DFT results

At the HSE06 level, TiO2-II in Pbcn shows a median optical excitation energy of 6.961 eV.

According to r2SCAN, La2PdPtGe4 in C2/m (2/2 SL) has an electronic density of states near the Fermi level (within about 0.4 eV) of 0.365 states/eV per atom.

At the PBEsol level, HfFeIr2Co2AlGa in P-4m2 (1/1 SL) shows a total magnetic moment per atom of 0.72 μ_B/atom.

At the r2SCAN level, Li4CaPbP2H2 in Amm2 (1 + 1 superlattice) shows a formation enthalpy of -0.60 eV/atom.

According to LDA, L1₂-ordered Pt3Ag (remark: doubtful: it includes the strain energy of another functional's geometry) has a formation enthalpy of 0.05 eV/atom.

According to PBEsol, Y2SnGe in Amm2 (3 + 3 superlattice) has an average volume per atom of 24.3 Å³ per atom.

According to TASK, Ba2MgCu3Sb2P2 in Pm (2 + 2 superlattice) has a calculated band gap of 0.00 eV.

At the r2SCAN level, Fe3Si in Pm-3n shows a calculated band gap of 0.00 eV. As measured, Fe3Si (Fm-3m) has a band gap of 0 eV (metallic, no gap).

At the PET-OMat-S (machine-learned potential) level, ScZrP2 in R-3m shows an average volume per atom of 18.6 Å³ per atom.

According to HSE06, zincite (ZnO) has an incompressibility of 145 GPa. Experimentally, it has a bulk modulus of 142.6 GPa (zincite, single crystal, 298 K, adiabatic, constant electric field).

At the LDA level, FePt4Pd3 in I4/mmm shows a total magnetic moment per atom of 0.00 μ_B/atom.

According to MVS, PbTlSeBr in R3m has a hole conductivity effective mass (directional harmonic mean) of 0.317 m0.

At the PBEsol level, AgInSeS in P3m1 (3 + 3 superlattice) shows an average volume per atom of 20.4 Å³ per atom.

According to r2SCAN, CsScTe2 in R-3m has a calculated band gap of 1.16 eV.

According to r2SCAN, BaSrCu2Si4 in C2/m (2/2 SL) has a formation enthalpy of -0.32 eV/atom.

According to r2SCAN, CuO in P42/mmc has an elastic stiffness constant C33 of 388.1 GPa, an elastic stiffness constant C44 of 9.69 GPa, a Voigt-Reuss-Hill Poisson ratio ν_VRH of 0.431, a longitudinal wave velocity of the polycrystalline aggregate of 5.676 km/s, an isotropic aggregate VS of 1.981 km/s and a Debye temperature derived from elastic moduli of 304.0 K. In experiments on CuO (C2/c), the Poisson's ratio is 0.31 (polycrystal, measured elastic data extrapolated to full density) and the Debye temperature is 390 K (calorimetric, low-temperature heat capacity).